First-principles data

Mg3MnTe4 (P-4m2) (+0.75% biaxial strain in the (001) plane) was studied in DFT-PBE, where its atomic volume equals 33.7 Å3/atom.

Experiment gives unstrained Fe2PO5 (I41/amd) a volume of 11.13 Å³/atom (17 K, diffraction). beta-Fe2PO5 (#141) (+2% biaxial strain parallel to (001)) was studied in DFT-PBEsol, where its atomic volume equals 11.2 Å3/atom.

Within PET-OMat-S+D3(BJ) (machine-learned potential), Cu2BiSbS4 (#11) ([010] axis strained uniaxially by +2.4%) is found to have an atomic volume of 20.8 Å3/atom.

Within PET-OMat-S (machine-learned potential), InGa5P3As3 (#8) is found to have an atomic volume of 23.2 Å3/atom.

In the lab, unstrained SiC (R3m) shows a volume of 10.33 Å³/atom (diffraction). Within DFT-PBEsol, silicon carbide (#119) (+2% biaxial strain parallel to (001)) is found to have an atomic volume of 10.8 Å3/atom.

MgTiCl3 (#63) was studied in DFT-PBE, where its atomic volume equals 21.9 Å3/atom.

Within PBEsol+D3(BJ), InHF2 (#123) is found to have an atomic volume of 16.1 Å3/atom.

Within MACE-MPA-0+D3(BJ) (machine-learned potential), ordered MoS1.5Se0.5 (#156) ([1-100] axis strained uniaxially by -1.5%) is found to have an atomic volume of 18.2 Å3/atom.

In the lab, CrSi2 (P6422) at ambient pressure shows a volume of 12.02 Å³/atom (diffraction). C40 chromium disilicide (pressurized to 1.5 GPa) was studied in DFT-PBEsol, where its atomic volume equals 11.5 Å3/atom.

MgLi2 (#227) was studied in DFT-PBEsol, where its atomic volume equals 19.8 Å3/atom.

Mg2CdO3 (#12) (-0.75% biaxial strain parallel to (100)) was studied in PET-OMAD-S (machine-learned potential), where its atomic volume equals 10.6 Å3/atom.

In experiments on unstrained RbNiCl3 (P63/mmc), the volume is 24.74 Å³/atom (diffraction). rubidium nickel chloride (#194) ([0001] axis strained uniaxially by +1%) was studied in DFT (r2SCAN), where its atomic volume equals 24.9 Å3/atom.